First-principles data

According to r²SCAN+U, Mo8O23 in P2/c has a largest atomic magnetic moment of 0.08 Bohr magnetons, a magnetization of 0.00 T and an energy advantage of parallel spin alignment over the best alternative arrangement of 6 meV per magnetic atom.
At the r2SCAN meta-GGA level, U4Zr5C9 in P-3m1 shows a largest atomic magnetic moment of 0.89 Bohr magnetons, a magnetization of 0.00 T, an absolute spin polarisation at the Fermi level of 0.00 % and an energy advantage of parallel spin alignment over the best alternative arrangement of -18 meV per magnetic atom.
As measured, MnN (theta-MnN, tetragonally distorted NaCl type, I4/mmm) has an ordered moment of 3.3 μB (for Mn, 300 K, neutron powder diffraction). At the r2SCAN meta-GGA level, the manganese nitride MnN in C2, No. 5 shows a largest atomic magnetic moment of 3.43 Bohr magnetons, a magnetization of 0.10 T, an absolute spin polarisation at the Fermi level of 10 % and an energy advantage of parallel spin alignment over the best alternative arrangement of -129 meV per magnetic atom.
According to r²SCAN+U, the rubidium manganese tungsten oxide Rb8MnW3O16 in Pm, No. 6 (remark: the magnetic order is undecided) has a largest atomic magnetic moment of 0.82 Bohr magnetons, a magnetization of 0.02 T and an energy advantage of parallel spin alignment over the best alternative arrangement of 0.0 meV per magnetic atom.
At the r2SCAN meta-GGA level, the nickel rhodium oxide NiRh3O8 in Pmmm, No. 47 shows a largest atomic magnetic moment of 0.74 Bohr magnetons, a magnetization of 0.00 T, an absolute spin polarisation at the Fermi level of 0.00 % and an energy advantage of parallel spin alignment over the best alternative arrangement of -10 meV per magnetic atom.
According to r2SCAN meta-GGA, the lithium copper oxide LiCuO2 in R-3m, No. 166 has a largest atomic magnetic moment of 1.01 Bohr magnetons, a magnetization of 0.00 T and an energy advantage of parallel spin alignment over the best alternative arrangement of -12 meV per magnetic atom.
At the r2SCAN meta-GGA level, Co6Ge2B in Amm2, No. 38 shows a largest atomic magnetic moment of 1.49 Bohr magnetons, a magnetization of 0.00 T, an absolute spin polarisation at the Fermi level of 0.00 % and an energy advantage of parallel spin alignment over the best alternative arrangement of -11 meV per magnetic atom.
According to r2SCAN meta-GGA, Ni6OsPt8Zn intermetallic in I4/mmm, No. 139 has a largest atomic magnetic moment of 0.86 Bohr magnetons, a magnetization of 0.38 T, an absolute spin polarisation at the Fermi level of 41 % and an energy advantage of parallel spin alignment over the best alternative arrangement of 27 meV per magnetic atom.
According to r2SCAN meta-GGA, the sodium manganese silicide NaMn3Si3 in P6_3/m, No. 176 (remark: the magnetic order is undecided) has a largest atomic magnetic moment of 3.23 Bohr magnetons, a magnetization of 1.07 T, an absolute spin polarisation at the Fermi level of 14 % and an energy advantage of parallel spin alignment over the best alternative arrangement of 1 meV per magnetic atom.
According to r2SCAN meta-GGA, NiRh3 intermetallic in Pmmn, No. 59 has a largest atomic magnetic moment of 1.05 Bohr magnetons, a magnetization of 0.68 T, an absolute spin polarisation at the Fermi level of 7 % and an energy advantage of parallel spin alignment over the best alternative arrangement of 16 meV per magnetic atom.
At the r2SCAN meta-GGA level, Zr24Au10C12AsP in P21/m (remark: the magnetic order is undecided) shows a largest atomic magnetic moment of 0.02 Bohr magnetons, a magnetization of 0.01 T and an absolute spin polarisation at the Fermi level of 1 %.
According to r2SCAN meta-GGA, the calcium aluminum silicide Ca6AlSi2 in Pnma, No. 62 has a largest atomic magnetic moment of 0.12 Bohr magnetons and a magnetization of 0.00 T.
According to r2SCAN meta-GGA, β-VTeO4 in P2_1/c, No. 14 (remark: the magnetic order is undecided) has a largest atomic magnetic moment of 0.69 Bohr magnetons, a magnetization of 0.14 T and an energy advantage of parallel spin alignment over the best alternative arrangement of 0.0 meV per magnetic atom.
At the r2SCAN meta-GGA level, Pa3HfCu2Au6 in P6/mmm (remark: the magnetic order is undecided) shows a largest atomic magnetic moment of 0.81 Bohr magnetons, a magnetization of 0.16 T, an absolute spin polarisation at the Fermi level of 2 % and an energy advantage of parallel spin alignment over the best alternative arrangement of 2 meV per magnetic atom.
According to r2SCAN meta-GGA, MnAuHg intermetallic in P4mm, No. 99 has a largest atomic magnetic moment of 4.23 Bohr magnetons, a magnetization of 0.00 T, an absolute spin polarisation at the Fermi level of 5 % and an energy advantage of parallel spin alignment over the best alternative arrangement of -54 meV per magnetic atom.
According to r²SCAN+U, La8Ni3CoO16 in C2/m (remark: the magnetic order is undecided) has a largest atomic magnetic moment of 2.47 Bohr magnetons, a magnetization of 0.03 T and an energy advantage of parallel spin alignment over the best alternative arrangement of -110 meV per magnetic atom.
According to r2SCAN meta-GGA, KNi10Ge5 in P4/m (remark: the magnetic order is undecided) has a largest atomic magnetic moment of 0.11 Bohr magnetons, a magnetization of 0.03 T, an absolute spin polarisation at the Fermi level of 57 % and an energy advantage of parallel spin alignment over the best alternative arrangement of 2 meV per magnetic atom.
According to r2SCAN meta-GGA, VNiP in Pnma has a largest atomic magnetic moment of 1.28 Bohr magnetons, a magnetization of 0.00 T, an absolute spin polarisation at the Fermi level of 0.00 % and an energy advantage of parallel spin alignment over the best alternative arrangement of -39 meV per magnetic atom.
According to r2SCAN meta-GGA, the lanthanum nickel aluminum oxide La3NiAlO7 in P6_3, No. 173 (remark: the magnetic order is undecided) has a largest atomic magnetic moment of 1.57 Bohr magnetons, a magnetization of 0.14 T and an energy advantage of parallel spin alignment over the best alternative arrangement of 0.0 meV per magnetic atom.
According to r²SCAN+rVV10, In14NbTe14 in P-1 (remark: the magnetic order is undecided) has a largest atomic magnetic moment of 1.84 Bohr magnetons, a magnetization of 0.04 T and an energy advantage of parallel spin alignment over the best alternative arrangement of 0.0 meV per magnetic atom.
According to r2SCAN meta-GGA, the strontium cobalt fluoride SrCo2F6 in Cm, No. 8 has a largest atomic magnetic moment of 2.57 Bohr magnetons, a magnetization of 0.00 T and an energy advantage of parallel spin alignment over the best alternative arrangement of -61 meV per magnetic atom.
At the r2SCAN meta-GGA level, Ag3BiCu3O8 in C2/m shows a largest atomic magnetic moment of 0.41 Bohr magnetons, a magnetization of 0.05 T, an absolute spin polarisation at the Fermi level of 45 % and an energy advantage of parallel spin alignment over the best alternative arrangement of -7 meV per magnetic atom.
At the r2SCAN meta-GGA level, Co5BeGa4 intermetallic in P4/mmm, No. 123 shows a largest atomic magnetic moment of 0.78 Bohr magnetons, a magnetization of 0.00 T and an absolute spin polarisation at the Fermi level of 0.00 %.
At the r²SCAN+D4 level, the tantalum selenide TaSe2 in P-62c, No. 190 (remark: the magnetic order is undecided) shows a largest atomic magnetic moment of 0.40 Bohr magnetons, a magnetization of 0.13 T, an absolute spin polarisation at the Fermi level of 42 % and an energy advantage of parallel spin alignment over the best alternative arrangement of 1 meV per magnetic atom.
At the r2SCAN meta-GGA level, BaMn4FeGaAs2 in P4/mmm, No. 123 shows a largest atomic magnetic moment of 3.60 Bohr magnetons, a magnetization of 0.00 T, an absolute spin polarisation at the Fermi level of 0.00 % and an energy advantage of parallel spin alignment over the best alternative arrangement of -9 meV per magnetic atom.
According to r²SCAN+U+rVV10, the calcium nickel oxide CaNi9O10 in P4/mmm, No. 123 has a largest atomic magnetic moment of 1.66 Bohr magnetons, a magnetization of 0.00 T and an energy advantage of parallel spin alignment over the best alternative arrangement of -100 meV per magnetic atom.
According to r2SCAN meta-GGA, Mn4PbGe in P4/nmm has a largest atomic magnetic moment of 3.77 Bohr magnetons, a magnetization of 0.86 T, an absolute spin polarisation at the Fermi level of 10 % and an energy advantage of parallel spin alignment over the best alternative arrangement of -76.1 meV per magnetic atom.
At the r²SCAN+rVV10 level, KPt2 intermetallic in P6/mmm, No. 191 (remark: the magnetic order is undecided) shows a largest atomic magnetic moment of 0.44 Bohr magnetons, a magnetization of 0.00 T, an absolute spin polarisation at the Fermi level of 0.00 % and an energy advantage of parallel spin alignment over the best alternative arrangement of 0.0 meV per magnetic atom.
According to r2SCAN meta-GGA, Mn2Ni3Si in P63/mmc has a largest atomic magnetic moment of 3.88 Bohr magnetons, a magnetization of 0.00 T, an absolute spin polarisation at the Fermi level of 0.00 % and an energy advantage of parallel spin alignment over the best alternative arrangement of -24 meV per magnetic atom.
At the HSE06 hybrid DFT level, the nickel aluminum oxide Ni6Al2O9 in P-31m, No. 162 shows a largest atomic magnetic moment of 1.67 Bohr magnetons, a magnetization of 0.00 T and an energy advantage of parallel spin alignment over the best alternative arrangement of -58 meV per magnetic atom.
At the r2SCAN meta-GGA level, CrCo2 intermetallic in P6_3/mmc, No. 194 shows a largest atomic magnetic moment of 1.63 Bohr magnetons, a magnetization of 0.82 T and an absolute spin polarisation at the Fermi level of 28 %.
At the r²SCAN+rVV10 level, the barium gadolinium oxide Ba2Gd2O5 in P4mm, No. 99 shows a largest atomic magnetic moment of 6.79 Bohr magnetons, a magnetization of 0.00 T and an energy advantage of parallel spin alignment over the best alternative arrangement of -2 meV per magnetic atom.